compound, space group, theory, remark, result, experimental value
cubic calcium fluoride, -, LAK, -, longitudinal acoustic velocity (v_L) 6.95 km s⁻¹; transverse elastic wave velocity 3.77 km s⁻¹; θ_Debye 524 K, "longitudinal speed of sound = 6.68 km/s (fluorite), transverse speed of sound = 3760 m/s, Debye temperature = 470 K (calorimetric, fit at T near theta/2)"
hexagonal LaOs₂, "P6₃/mmc, No. 194", RPBE, -, lattice parameter a 5.406 angstrom; lattice constant c 9.337 angstrom, "a = 5.419, c = 9.083 Å (MgZn2 type (C14))"
yellow indium(I) chloride, -, PBE, -, average volume per atom 31.2 Å3/atom, volume = 29.56 Å³/atom (diffraction)
hafnium indium carbide MAX phase, -, r²SCAN+D3, -, longitudinal acoustic velocity (v_L) 4.94 km s⁻¹; transverse elastic wave velocity 3.00 km s⁻¹; θ_Debye 381 K, "Debye temperature = 330 K (211 MAX phase, calorimetric)"
columbite cobalt niobate, -, PBE, -, computed VBM–CBM gap 0.37 eV, -
perovskite europium manganite, -, AM05, -, elastic modulus C33 263 GPa; elastic modulus C44 89.2 GPa; elastic modulus C66 93.6 GPa, -
La3S4, I-43d, SCAN, -, heat of formation -2.47 eV per atom, formation enthalpy = -401 kcal/mol (298 K)
tetragonal CsInCl₃, "I4/m, No. 87", HSE06+D3, -, heat of formation -1.71 eV per atom, -
FeSiO3, Pbca, r²SCAN+rVV10, in its own antiferromagnetic order, total magnetic moment per atom 0.00 μB per atom, -
scheelite-type CaMoO4, I41/a, BLYP, the highest polar mode's, TO phonon frequency at Γ 760 cm⁻¹, -
rhombohedral thallium arsenic selenide (Tl₃AsSe₃), "R3m, No. 160", HSE06, -, lattice parameter a 10.129 angstrom; lattice constant c 7.302 angstrom, "a = 9.87, c = 7.094 Å (single crystal)"
TmZn, Pm-3m, LAK, -, modulus of elasticity in shear (isotropic) 42.9 GPa; polycrystalline elastic modulus E 107 GPa; orientation-averaged Poisson's ratio 0.243; elastic modulus C11 106 GPa; elastic modulus C12 50.7 GPa; elastic modulus C13 50.7 GPa, "shear modulus = 38.1 GPa (single crystal, 300 K, Hill average of measured single-crystal elastic constants), Young's modulus = 97 GPa (single crystal, 300 K, Hill average of measured single-crystal elastic constants), Poisson's ratio = 0.27 (single crystal, 300 K, Hill average of measured single-crystal elastic constants), C11 = 103.03 GPa (300 K), C12 = 55.23 GPa (300 K)"
orthorhombic strontium indate (SrIn₂O₄), "Pnma, No. 62", r2SCAN, -, heat of formation -2.24 eV per atom, -
GaV4S8, F-43m, HSE06, -, spin moment of vanadium 1.66 Bohr magnetons, "GaV4S8 (rhombohedral lacunar spinel, R3m): ordered moment = 0.22 μB (for V, 1.5 K, powder neutron diffraction)"
monoclinic Ca₅(BO₃)₃F, "Cm, No. 8", r²SCAN0, -, lattice parameter a 8.098 angstrom; b-axis lattice constant 15.981 angstrom; lattice constant c 3.523 angstrom; β angle 100.80 deg, "a = 8.129, b = 16.051, c = 3.539 Å (diffraction structure determination, on the paper's own axes)"
L21 Ni₂VGa, -, r2SCAN, -, lattice parameter a 5.740 angstrom, a = 5.806 Å (diffraction)
orthorhombic Ba₃Er₂P₄S₁₆, "Pbcn, No. 60", vdW-DF-cx, -, average volume per atom 24.0 Å3/atom, "volume = 24.56 Å³/atom (293 K, diffraction)"
magnesia (MgO), -, r²SCANh, -, ε_∞ 2.92, electronic permittivity = 3 (NaCl type)
MoPt2-type VPt2, Immm, rev-vdW-DF2, -, average volume per atom 14.5 Å3/atom, volume = 14.39 Å³/atom (diffraction)
monoclinic Li2ZrO3, C2/c, PBE, -, average volume per atom 10.4 Å3/atom, -
trigonal TlAgSe₂, "P3̄1m, No. 162", r²SCAN0, it relaxed far from the starting structure, total magnetic moment per atom 0.00 μB per atom, -
monoclinic LaVI₅O₁₆, "P2₁/c, No. 14", B3LYP, -, computed VBM–CBM gap 3.97 eV, -
MgAl2O4 spinel, Fd-3m, BLYP, without LO-TO splitting, ω_max(Γ) 729 cm⁻¹, "highest zone-centre phonon = 768 cm⁻¹ (cubic spinel, single crystal, confocal Raman)"
rhodochrosite (MnCO3), R-3c, "B3LYP, Reuss's bound, as under hydrostatic pressure", -, bulk modulus 99 GPa, "bulk modulus = 107 GPa (calcite structure, powder, 300 K, high-pressure energy-dispersive XRD)"
orthorhombic beryllium aluminum oxide (BeAl₂O₄), "Pnma, No. 62", rVV10, -, bulk modulus 212 GPa, "bulk modulus = 240 GPa (single crystal, aggregate average of measured single-crystal elastic constants)"
ferberite (FeWO4), P2/c, PBE, -, spin moment of iron 3.31 Bohr magnetons, "ordered moment = 4.75 μB (for Fe, 30 K, neutron powder diffraction)"
cryolite-type potassium hexafluoroyttrate, "P2₁/c, No. 14", SCAN, -, computed E_g (direct) 7.49 eV, -
orthorhombic chromium monoboride, -, MS2, in its own antiferromagnetic order, total magnetic moment per atom 0.00 μB per atom, -
hexagonal Zr₅Sn₃, "P6₃/mcm, No. 193", PBEsol, -, heat of formation -0.63 eV per atom, formation enthalpy = -569.6 kJ/mol (direct synthesis calorimetry)
trigonal cobalt dibromide (CoBr₂), "P3̄m1, No. 164", r2SCAN, -, lattice parameter a 3.747 angstrom; lattice constant c 6.400 angstrom, a = 3.69 Å
Zn2Te3O8, C2/c, r²SCAN0, -, average volume per atom 14.6 Å3/atom, volume = 14.82 Å³/atom (diffraction)
trippkeite copper(II) metaarsenite, -, HSE06+D3, -, heat of formation -1.05 eV per atom, -